DFT results

PBE predicts that CuAlTe$_{2}$ (P3m1) ((0001) plane strained biaxially by -1%) has a lowest zone-center optical phonon frequency (negative if imaginary) of 36.72 cm^-1. r²SCAN gives In3GaPAs3 (Pm) an average volume per atom of 26.3 Å³ per atom. PBEsol predicts that tausonite (SrTiO$_{3}$) has an arithmetic mean of the Voigt and Reuss shear moduli of 117.4 GPa, a Hill Young's modulus E$_{H}$ of 290.6 GPa, a stiffness matrix element C11 of 348.3 GPa, a stiffness matrix element C12 of 102.9 GPa and a stiffness matrix element C44 of 114.0 GPa. Measurements on it find a shear modulus of 116.78 GPa (perovskite, cubic, 298 K, Hill average of single-crystal constants, ultrasonic pulse), a Young's modulus of 285 GPa, a C11 of 318.1 GPa (cubic, single crystal), a C12 of 103 GPa (cubic perovskite) and a C44 of 125 GPa (cubic perovskite, resonant ultrasound spectroscopy). PBE+D3(BJ) predicts that InGaSe$_{2}$ (P-6m2) ((0001) plane strained biaxially by -0.8%) has a m$_{e}$* of 0.09 m_0. HSE06 gives Mn2SeTe (P2/m) (+3% uniaxial strain along [001], other dimensions held) a calculated energy gap of 1.14 eV. Experiment gives Mn2SeTe (alloy, P63mc) a band gap of 2.7 eV (film, UV-visible optical transmission). r²SCAN predicts that Hf$_{2}$V$_{2}$Si$_{3}$Ge (Pm) (keeping the Ti$_{2}$V$_{2}$Si$_{3}$Ge lattice) has an average distance from each atom to its closest neighbor of 2.439 Å and a ⟨d⟩ from the Hf site to its 7 NNs of 2.628 Å. PBE gives Tl$_{2}$MgZnH$_{6}$ (Fm-3m) ((110) plane strained biaxially by +1.6%) (remark: doubtful) a hole conductivity effective mass (directional harmonic mean) of 0.668 m_0. PBEsol gives Ba$_{3}$ZrTi$_{2}$O$_{9}$ (P4/mmm) (applied [110]–[001] shear of +4.5%) a m$_{e}$* of 0.63 m_0. LDA gives Be$_{5}$Hf (P6/mmm) a DOS within ~0.2 eV of E$_{F}$ of 0.226 states/eV per atom. PBEsol+D3(BJ) predicts that Ga$_{3}$AlP$_{4}$ (Cm) ((010) plane strained biaxially by +2%) has a calculated energy gap of 1.34 eV. PBEsol gives AgCuMn2Sb2 (P-4m2) (-0.75% biaxial strain in the (001) plane) a calculated energy gap of 0.00 eV. PET-OMAD-S (machine-learned potential) gives Ti$_{6}$InAlC$_{2}$ (P4/mmm) (remark: without LO-TO splitting) a highest optical phonon frequency at Γ of 681 cm^-1.